Computed values

- tetragonal Ba4GaSn8TlZn6 (space group I-42m): HSE03 atomic volume 26.9 A^3/atom
- cubic InOSc3 (space group Pm-3m): LAK density of states N(E) averaged over approximately EF ± 0.2 eV 0.726 states/eV per atom
- monoclinic FeNi4Pd2Pt (space group Pm): EAM (force field) atomic volume 12.4 A^3/atom
- In4P2AsSb (space group P3m1): r²SCAN Voigt–Reuss–Hill shear modulus 26.87 GPa, Hill Young's modulus EH 69.68 GPa, elastic stiffness coefficient c11 94.07 GPa, elastic stiffness coefficient c12 43.06 GPa, elastic stiffness coefficient c13 31.09 GPa, elastic stiffness coefficient c33 115.7 GPa
- tetragonal CaNiSc2 (space group P4/mmm): GGA-PBEsol density of states N(E) averaged over approximately EF ± 0.2 eV 1.180 states/eV per atom, average electron speed at the Fermi level 2.819 10⁵ m/s
- rhombohedral AlIn5N7Y (space group R3m): HSE calculated energy gap 1.71 eV
- monoclinic Co2Fe13 (space group C2/m): HSE density of states N(E) averaged over approximately EF ± 0.4 eV 0.435 states/eV per atom, spin polarization P close to the Fermi level -52.44 %, largest single-site spin moment (m_max) 3.088 μ_B
- Al, +1.12% [001]/[110] shear strain: HISS density of states N(E) averaged over approximately EF ± 0.2 eV 0.330 states/eV per atom, average electron speed at the Fermi level 16.49 10⁵ m/s
- MnCo2Pb (space group Fm-3m): rSCAN atomic volume 13.9 A^3/atom
- monoclinic H8N2S2Si4 (space group C2/c), biaxially strained by -1% in the (100) plane: r²SCAN+rVV10 direction-averaged hole mass mh (harmonic mean) 4.054 mₑ, energy relative to the unstrained structure 0.159 meV/atom, average in-plane stress (tensile positive) -0.186 GPa
- cubic AgNi4Se8 (space group F-43m): GGA-PBEsol ΔEf -0.24 eV per atom
- tetragonal Ag2Al4PtRh (space group P4mm): DFT-LDA density of states N(E) averaged over approximately EF ± 0.2 eV 0.346 states/eV per atom
- rhombohedral Cu3Mo3Rh2 (space group R32): HSE calculated energy gap 0.00 eV
- La2NiO4 (space group I4/mmm), +3.6% shear strain between [100] and [001]: PBEsol+DMFT (remark: not the ground state) highest long-lived on-site d-electron moment in the paramagnetic (PM) phase 1.825 μ_B, largest unscreened (instantaneous) d-shell local moment 1.880 μ_B
- tetragonal CdPd6Pt (space group P4/mmm): PET-OMat-S (machine-learned potential) Voigt–Reuss–Hill shear modulus 42.42 GPa, Hill Young's modulus EH 116.7 GPa, elastic stiffness coefficient c11 184.9 GPa, elastic stiffness coefficient c12 142.4 GPa, elastic stiffness coefficient c13 140.1 GPa, elastic stiffness coefficient c33 188.2 GPa
- tetragonal GaPtTi4 (space group I422), cell parameters taken from Zr4PtGa: MS-B86bl density of states N(E) averaged over approximately EF ± 0.2 eV 1.851 states/eV per atom
- trigonal AgBaFeNaO8V2 (space group P3m1), biaxially strained by -1% in the (0001) plane: HSE (remark: doubtful: a missing or small moment may come from starting with too little spin, or none) calculated smallest valence-to-conduction band gap at the same k-point 3.136 eV
- triclinic C14H12Cl6Si2 (space group P-1), under 0.5 GPa pressure: DD-PBE0 calculated energy gap 6.64 eV
- cubic F3InNi (space group Pm-3m): GGA-PBEsol magnetization M 0.00 μ_B/atom
- monoclinic CoNi2PdSi4 (space group Pm), biaxially strained by -3% in the (001) plane: PET-MAD-S 1.6 (machine-learned potential) atomic volume 12.1 A^3/atom
- Mo4SeTe7 (space group P3m1): DFT-LDA ΔEf -0.36 eV per atom
- rhombohedral C5N4 (space group R3c): r²SCAN+D3(BJ) atomic volume 13.8 A^3/atom
- C2H6N4Se2 (space group P21/c), at 3 GPa: HSE06+D3 (remark: without LO-TO splitting) highest Γ-point phonon frequency 3444 cm⁻¹
- tetragonal Hf3Pt4 (space group I4/mmm): PET-OMAD-S (machine-learned potential) (remark: without LO-TO splitting) highest Γ-point phonon frequency 160 cm⁻¹
- Cs2MnF6 (space group P-3m1): TASK magnetization M 0.33 μ_B/atom
- tetragonal CoIrLu2 (space group P4/mmm), under 10 GPa pressure: GGA-PBEsol reflectivity at 589 nm 49.86 %, refractive index at 589 nm 2.427, k at 589 nm 2.760, refractive index at 193 nm 1.951, k at 193 nm 2.377
- triclinic C12H18Cd2Cl4N6Se2 (space group P-1): HSE06+D3(BJ) calculated energy gap 3.66 eV
- rock-salt CoO, biaxially strained by -1.6% in the (110) plane: rigid-ion Morse (force field) (remark: not the ground state) atomic volume 9.3 A^3/atom [experimental value: unstrained CoO (Fm-3m): volume 9.71 Å³/atom (diffraction)]
- rhombohedral Si2Sn3 (space group R-3m), biaxially strained by -2% in the (0001) plane: vdW-DF-C09 calculated energy gap 0.00 eV
- tetragonal Ga2IrTi5 (space group I4/mmm): r²SCAN K0 151 GPa
- Pb2AuO2I (space group R-3m): DFT-LDA elastic stiffness coefficient c13 54.81 GPa, elastic stiffness coefficient c33 101.0 GPa, elastic stiffness coefficient c44 4.98 GPa, Hill-averaged Poisson ratio 0.432, vL (polycrystal) 2.860 km/s, isotropic aggregate VS 0.989 km/s
- Sn2S3Se (space group P3m1), +1% biaxial strain in the (0001) plane: r²SCAN+D3(BJ) lattice constant a 3.737 Å, length of lattice vector c 23.89 Å, calculated density 4.741 g/cc, avg. NN distance rNN 2.608 Å, shortest S nearest-neighbour distance 2.590 Å, distance from sulfur to the furthest atom in its first coordination sphere 2.595 Å